DFT results

When unstrained MgCu2SiSe4 (Pmn21) is measured, the volume is 21.98 Å³/atom (293 K, diffraction).
Task: estimate the MACE-MPA-0 (machine-learned potential) result for wurtzite-stannite MgCu2SiSe4 (uniaxial [010] strain of -2.4%).
Answer: atomic volume 22 A^3/atom

Task: estimate the DFT (PBEsol) result for ordered SrS0.25Se0.75 [No. 123].
Answer: calculated minimum direct band gap 2.056 eV

Task: estimate the DFT (r2SCAN) result for Cu1 Ge1 [No. 194] (remark: doubtful).
Answer: ⟨vF⟩ 10.51 10⁵ m/s

Q: What does hybrid DFT (HSE06) give for TlAlS2 [I-4m2] (on the lattice of KAlS2)?
A: The calculated minimum direct band gap is 3.012 eV.

Q: What does hybrid DFT (HSE06) give for Ge1 Nb2 Si3 W2 [No. 6]?
A: The near-Fermi-level density of states (DOS, window half-width ≈ 0.2 eV) is 0.357 states/eV per atom.

Task: estimate the hybrid DFT (HSE06) result for Ga1 Mo1 Nb1 Sc1 [No. 99].
Answer: ΔEf -0.3 eV per atom

Q: What does DFT (PBEsol) give for LaYV2O8 [I-4m2] (at 9 GPa) (remark: without LO-TO splitting)?
A: The ω_max(Γ) is 942 1/cm.

Task: estimate the DFT (LDA) result for Ru1 Si1 Y1 [No. 187] (remark: doubtful: it relaxed to a cell whose proportions differ from the given one's by over 8%).
Answer: near-Fermi-level density of states (DOS, window half-width ≈ 0.2 eV) 0.855 states/eV per atom and ⟨vF⟩ 3.203 10⁵ m/s

Q: What does BEEF-vdW give for Sr2Li2HfSe5 [C2/m] (-1% biaxial strain in the (001) plane) (remark: doubtful: the cell may not be fully relaxed)?
A: The atomic volume is 25 A^3/atom.

Task: estimate the PET-OMAD-S (machine-learned potential) result for Br2 Cl1 In1 Tl1 [No. 1].
Answer: K0 18 GPa

Task: estimate the BEEF-vdW result for FeC2N2S2 [P-1].
Answer: magnetization M 0.0 Bohr magnetons per atom

Task: estimate the DFT (PBEsol) result for Co2 Si3 W1 [No. 115].
Answer: c44 99.02 GPa, Hill-averaged Poisson ratio 0.284, polycrystalline longitudinal sound velocity 6.704 km/s, transverse elastic wave velocity in the polycrystal 3.680 km/s and elastic Debye temperature θD 515.3 K

Task: estimate the hybrid DFT (HSE06) result for lithium niobite (LiNbO2) (uniaxial [11-20] strain of +2%).
Answer: calculated minimum direct band gap 2.169 eV

Q: What does DFT (PBEsol) give for In1 S1 Zr2 [No. 160]?
A: The electrical resistivity at 300 K is 37 μΩ·cm.

Task: estimate the r2SCAN+D3(BJ)-ATM result for Ga2 Ge2 La1 [No. 139].
Answer: near-Fermi-level density of states (DOS, window half-width ≈ 0.2 eV) 0.345 states/eV per atom

Task: estimate the MACE-MPA-0 (machine-learned potential) result for VAuGa [P-62m] (remark: not the ground state; doubtful: it relaxed to a cell whose proportions differ from the given one's by over 8%).
Answer: lowest zone-centre optic mode frequency (negative when imaginary) 44.28 1/cm

Task: estimate the DFT (PBEsol) result for Al1 La1 Li1 Zn2 [No. 44].
Answer: lowest zone-centre optic mode frequency (negative when imaginary) 46.92 1/cm

Experiment gives unstrained AlAs (zincblende, F-43m) a smallest direct gap of 3.02 eV (300 K, earlier measurement quoted from literature).
Task: estimate the hybrid DFT (HSE06) result for zinc-blende AlAs [F-43m] (+2% biaxial strain in the (111) plane).
Answer: calculated minimum direct band gap 2.440 eV

Task: estimate the mBEEF result for Be1 Mg2 Se4 Zn1 [No. 121].
Answer: me* 0.23 m₀

Task: estimate the DFT (r2SCAN) result for MgZn4S3Te2 [Imm2] (-2% uniaxial strain along [100]).
Answer: a-axis lattice constant 3.974 angstrom, unit-cell parameter b 4.083 angstrom, unit-cell edge length c 28.91 angstrom, density ρ 4.511 g/cm³, average nearest-neighbor distance ⟨dNN⟩ 2.428 angstrom and shortest Te–X distance (X in the first shell) 2.593 angstrom

Q: What does SevenNet-l3i5 (machine-learned potential) give for Ti1 V4 W1 [No. 216] (-2% (001) biaxial strain)?
A: The lowest zone-centre optic mode frequency (negative when imaginary) is 111.3 1/cm.

Q: What does hybrid DFT (HSE06) give for Lu2 S1 Se2 [No. 71]?
A: The calculated band gap Eg is 1.8 eV.

Q: What does PET-MAD-S 1.6 (machine-learned potential) give for CsCuC2 [P42/mmc]?
A: The ΔEf is 0.2 eV per atom.

Q: What does r2SCAN+D3(BJ) give for strontium monotelluride [No. 194]?
A: The atomic volume is 37 A^3/atom.

Q: What does DFT (LDA) give for BaScSn [P4/nmm]?
A: The atomic volume is 32 A^3/atom.

Q: What does hybrid DFT (HSE06) give for Cu2 Ga1 S4 Y1 [No. 82] (using the Cu2InGaS4 cell parameters)?
A: The calculated minimum direct band gap is 2.724 eV.

Q: What does rMGGAC give for Ag2SiS3 [Cmc21]?
A: The calculated band gap Eg is 2.2 eV.

Q: What does LDA (VWN) give for tulameenite (FePt2Cu)?
A: The near-Fermi-level density of states (DOS, window half-width ≈ 0.2 eV) is 0.678 states/eV per atom, the ⟨vF⟩ is 4.830 10⁵ m/s, the spin polarisation near the Fermi level is -22.61 % and the largest local spin magnetic moment μ_spin is 2.910 Bohr magnetons.

Task: estimate the optB88-vdW result for AgCuNi2O4 [P-6m2].
Answer: near-Fermi-level density of states (DOS, window half-width ≈ 0.2 eV) 0.543 states/eV per atom, spin polarisation near the Fermi level 71.83 % and largest local spin magnetic moment μ_spin 0.706 Bohr magnetons

Task: estimate the hybrid DFT (HSE06) result for GaB2NAs2 [P3m1] (at 6 GPa).
Answer: a-axis lattice constant 3.277 angstrom, unit-cell edge length c 8.093 angstrom, density ρ 5.629 g/cm³, average nearest-neighbor distance ⟨dNN⟩ 1.861 angstrom, shortest N–X distance (X in the first shell) 1.553 angstrom and longest center-to-vertex distance in the N coordination polyhedron 1.553 angstrom

Q: What does hybrid DFT (HSE06) give for Al7 As3 P2 Sb2 [No. 160]?
A: The calculated minimum direct band gap is 1.247 eV.

Task: estimate the PET-OMAD-S (machine-learned potential) result for N2 O3 Ti3 [No. 63].
Answer: orientation-averaged phonon thermal conductivity at 300 K 9.077 W/m·K and directionally averaged lattice thermal conductivity at 300 K without isotope scattering 9.107 W/m·K